Calculations on BaLaTi2O6 (space group #123) (at 20 GPa) with SevenNet-l3i5 (machine-learned potential) yield a volume of 11.6 Å³/atom.

With rVV10, we obtain for C6F6 (space group #14) a calculated energy gap of 2.93 eV. In the lab, C6F6 (fluorographene) shows an optical gap of 3.1 eV (fluorinated graphene paper, approximate, optical transmission).

With mTASK, we obtain for Sr4Au3Sb (space group #139) (-1% biaxial strain in the (001) plane) a calculated energy gap of 0.00 eV.

With PBEsol+SOC, we obtain for Ni2MnGa (space group I4/mmm) (at 15 GPa) a largest atomic spin magnetic moment of 3.071 Bohr magnetons and a magnitude of the largest atomic orbital magnetic moment of 0.028 Bohr magnetons. When Ni2MnGa (L2_1 austenite, Fm-3m) at ambient pressure is measured, the ordered moment is 3.84 μB (for Mn, neutron diffraction).

With GW (G0W0@HSE06), we obtain for CuHg2AlTe4 (space group #31) (-3% uniaxial strain along [100]) a calculated energy gap of 0.81 eV.

With r2SCAN0+SOC, we obtain for Tl2O6BrCl (space group #160) (remark: doubtful: it relaxed to a cell whose proportions differ from the given one's by over 8%) a calculated energy gap of 6.36 eV.

Calculations on chalcopyrite MgSiAs2 (-1.5% biaxial strain in the (100) plane) with r²SCAN yield a median optical excitation energy of 4.583 eV, an E_strained − E_unstrained of 3.390 meV atom⁻¹ and a mean in-plane stress σ_∥ (positive = tensile) of -1.558 GPa.

With HSE06, we obtain for PbHg2Te3 (space group P-3m1) (at 3 GPa) a volume of 28.4 Å³/atom.

Calculations on MnMgGe (space group #107) with r²SCAN yield a mean density of states in a window of roughly ±0.2 eV centred on E_F of 0.567 states/eV per atom, a mean Fermi velocity ⟨v_F⟩ of 5.402 10⁵ m/s, a spin polarization P close to the Fermi level of -53.75 % and a largest atomic spin magnetic moment of 3.361 Bohr magnetons. Experimentally, MnMgGe (P4/nmm) has an ordered moment of 2.9 μB (powder, for Mn, 2 K, neutron diffraction).

With r²SCAN, we obtain for H4MnBi3NS6 (space group #146) a magnetic moment per atom of 0.33 μB per atom.

Calculations on Co4ZnGa3 (space group #123) with HSE06 (remark: without LO-TO splitting) yield a maximum zone-center phonon frequency (no LO-TO splitting) of 279 cm^-1.

With r²SCAN, we obtain for CV2 (space group P-3m1) (-1% biaxial strain in the (11-20) plane) a mean Fermi velocity ⟨v_F⟩ of 2.402 10⁵ m/s, an E_strained − E_unstrained of 3.494 meV atom⁻¹ and a mean in-plane stress σ_∥ (positive = tensile) of -5.346 GPa.

With sX-LDA, we obtain for ordered In0.25Al0.75As (space group #38) a calculated energy gap of 1.57 eV.

With r2SCAN+D4, we obtain for C2H12Ga2N2 (space group #14) (at 0.5 GPa) a calculated energy gap of 5.18 eV.

Calculations on Zr3MoSe6 (space group #148) with r²SCAN yield a magnetic moment per atom of 0.17 μB per atom.

Calculations on K4AuCuAsP (space group #8) (at 3 GPa) with PBEsol yield a m_e* of 0.28 mₑ.

With PET-OMat-S (machine-learned potential), we obtain for Ba2BiH (space group #129) an enthalpy of formation of -0.80 eV per atom.

Calculations on O3-NaCoO2 (+1% uniaxial strain along [1-100], other dimensions held) with HSE03 yield a calculated energy gap of 3.67 eV.

Calculations on W5Mo4 (space group #139) (+4.5% uniaxial strain along [110]) with EAM (force field) yield a volume of 16.2 Å³/atom.

With PBEsol, we obtain for BaZnSb2 (space group #129) (+0.8% biaxial strain in the (001) plane) a mean density of states in a window of roughly ±0.2 eV centred on E_F of 0.170 states/eV per atom, an E_strained − E_unstrained of 1.041 meV atom⁻¹ and a mean in-plane stress σ_∥ (positive = tensile) of 0.725 GPa.

With MACE-MPA-0 (machine-learned potential), we obtain for CoNi3Se4 (space group #215) (-0.5% biaxial strain in the (110) plane) an E_strained − E_unstrained of 0.208 meV atom⁻¹ and a mean in-plane stress σ_∥ (positive = tensile) of -0.361 GPa.

With mTASK, we obtain for PbMg2Se2Te (space group #71) (+2.25% uniaxial strain along [001]) a m_e* of 0.14 mₑ.

Calculations on TiNbCo6 (space group #225) with vdW-DF2 yield a mean density of states in a window of roughly ±0.2 eV centred on E_F of 1.186 states/eV per atom, a G_VRH of 104.3 GPa, a VRH Young's modulus of 264.9 GPa, a C11 of 289.2 GPa, a C12 of 143.8 GPa and a C44 of 132.8 GPa.

Calculations on NiRh3Co4 (space group #99) with PBEsol yield a magnetic moment per atom of 0.92 μB per atom.